DFT results

Cu4CoZr [F-43m] by MACE-MPA-0 (machine-learned potential) (remark: without LO-TO splitting) → highest zone-center phonon 306 cm-1
Gd3SbO3 [C2/m] by r2SCAN (remark: not the ground state) → theoretical band gap 0.54 eV
ordered InAs0.5Sb0.5 [Cm] by MACE-MPA-0 (machine-learned potential) → volume 32.9 Å³/atom
RuAg [Pm-3m] by HSE06 → theoretical band gap 0.00 eV
Zr3Ta5N8 [Amm2] by MACE-MPA-0 (machine-learned potential) → formation energy -1.30 eV/atom
TiSi2 [P6422] by PBEsol → density of states within about 0.2 eV of the Fermi level 0.413 states/eV per atom, shear modulus (Hill average) 123.2 GPa, Young's modulus (Hill average) 292.2 GPa, elastic constant C11 341.3 GPa, elastic constant C12 58.32 GPa, elastic constant C13 45.48 GPa [experiment: TiSi2 (Fddd): shear modulus 115 GPa, Young's modulus 264 GPa (293 K)]
MnGa4CuSe8 [R3m], +4.5% (0001) biaxial strain, out-of-plane dimension fixed by r2SCAN → density of states within about 0.4 eV of the Fermi level 0.193 states/eV per atom, spin polarisation near the Fermi level 71.76 %, largest spin moment on one atom 4.184 μB, energy relative to the unstrained cell 41.65 meV/atom, mean in-plane stress, positive in tension 6.184 GPa
RhIrBa2Sb2F2 [P-4m2] by PET-MAD-S 1.6 (machine-learned potential) → volume 22.8 Å³/atom
K2SI3Br3 [Fmm2], biaxial ε_∥ = +1.6%, (001) plane by HSE06 (remark: doubtful) → hole mass (harmonic mean over directions) 0.859 m_e
CaCuTe2 [P4/mmm] by PBEsol (remark: without LO-TO splitting) → highest zone-center phonon 248 cm-1
AlRbP [C2/m], uniaxially strained by +0.8% along [010] by DD-r2SCANH → theoretical smallest direct gap 1.834 eV
AlCoRhMn [P-43m] by PBEsol+DMFT → largest lasting moment of a d shell in the paramagnet 3.686 μB, largest instantaneous moment of a d shell 3.830 μB
Fe5BGe2 [I4/mcm] by r2SCAN → density of states within about 0.4 eV of the Fermi level 0.618 states/eV per atom, spin polarisation near the Fermi level -50.27 %, shear modulus (Hill average) 66.74 GPa, Young's modulus (Hill average) 172.7 GPa, elastic constant C11 213.1 GPa, elastic constant C12 104.5 GPa
ordered Sn0.5Si2.5C [Pmm2] by SCAN+rVV10 → volume 14.5 Å³/atom
In3CdCo4 [P4/mmm] by HSE06 → volume 14.6 Å³/atom
PdHfSi [Pnma] by HSE03 → theoretical band gap 0.00 eV
ordered Cd0.2Hg0.8Se [I-4] by Stillinger-Weber (force field) → lowest optical phonon at the zone centre (negative if imaginary) 62.88 cm⁻¹
NaB6C [Amm2], biaxial ε_∥ = +1%, (001) plane by r2SCAN → volume 8.2 Å³/atom
TaAg3SSe3 [R3m], biaxial ε_∥ = +1%, (11-20) plane by LDA → theoretical smallest direct gap 2.028 eV
TiHf4Se5Te5 [P3m1], uniaxially strained by +0.75% along [1-100] by rev-vdW-DF2 → density of states within about 0.4 eV of the Fermi level 0.331 states/eV per atom, energy relative to the unstrained cell 0.389 meV/atom, uniaxial stress, positive in tension 0.666 GPa
TaMo2TiSi4 [Pmm2], biaxial ε_∥ = +1.2%, (100) plane by r2SCAN → longest distance from Si to its first shell of neighbours 3.083 Å, strain normal to the (100) plane -1.261 %
PdPtFe6 [P-6m2] by HSE06 → magnetic moment 2.45 μB/atom
CO2 [P42/mnm], at 6 GPa by rVV10 → volume 10.9 Å³/atom [experiment: CO2 (Pa-3) at ambient pressure: volume 14.82 Å³/atom (150 K, diffraction)]
HfAg2SO6 [Fm-3m], at a pressure of 5 GPa by HSE06 → lattice constant a 7.403 Å, density 8.550 g/cm³, mean distance to the nearest neighbour 1.885 Å, shortest distance from Hf to its first shell of neighbours 2.052 Å, longest distance from Hf to its first shell of neighbours 2.052 Å, change in volume -2.103 %